r2SCAN meta-GGA gives AuRbCs<sub>2</sub>F<sub>6</sub> (Fm-3m, No. 225) an avg. Bader vol. (Cs) of 37.4 Å^3, an avg. Bader vol. (Rb) of 23.2 Å^3, an avg. Bader vol. (Au) of 14.8 Å^3 and an avg. Bader vol. (F) of 16.7 Å^3.

r2SCAN meta-GGA predicts that Ir2In9 (P21/c) has a plasma frequency of 2.99 eV, a √⟨v_F²⟩ of 5.29 ×10⁵ m/s, a ρ<sub>0</sub> × λ of 31.9 ×10⁻¹⁶ Ω m², a lowest Drude plasma frequency of 2.33 eV, a max. plasma freq. of 3.48 eV and a figure of merit ρλ along the optimal transport axis of 25.5 ×10⁻¹⁶ Ω m².

r2SCAN meta-GGA gives SrAlCmO<sub>4</sub> (I4mm, No. 107) an absolute value of the nuclear quadrupole coupling constant of aluminum of 5.11 MHz and a highest ν<sub>NQR</sub>(Al) of 1.53 MHz.

r2SCAN meta-GGA predicts that ordered PtSn<sub>0.5</sub>Si<sub>0.5</sub> (Pmmn, No. 59) has a platinum 5d density of states at the Fermi energy per eV per platinum atom of 0.20, a tin 5s density of states at the Fermi energy per eV per tin atom of 0.077, a tin 5p density of states at the Fermi energy per eV per tin atom of 0.33 and a silicon 3p density of states at the Fermi energy per eV per silicon atom of 0.28.

r2SCAN meta-GGA predicts that Pd<sub>4</sub>Sr<sub>2</sub>Ge<sub>3</sub>As (P-4m2, No. 115) has a V/N of 19.9 Å^3/atom.

r2SCAN meta-GGA predicts that L12-ordered Ni<sub>3</sub>Co has a μ<sub>0M</sub> of 1.14 T and a spin polarization P at the Fermi energy of -80 %. In experiments on Ni3Co (alloy, Fm-3m), the saturation moment per atom is 0.9625 μB (magnetic induction).

r2SCAN meta-GGA gives ScBaSi (P4/nmm, No. 129) a d ln M/d ln V of 1.31 and a modulus of hydrostatic compression of 38.6 GPa.

r2SCAN+rVV10 predicts that alpha-KrF<sub>2</sub> has an E above hull of 0.0 meV atom⁻¹, an atomization energy per atom of 0.75 eV atom⁻¹ and a theoretical density of 3.84 g/cm3. Measurements on KrF2 (solid) find a density of 3.24 g/cm³ (tetragonal, calculated from lattice constants, X-ray).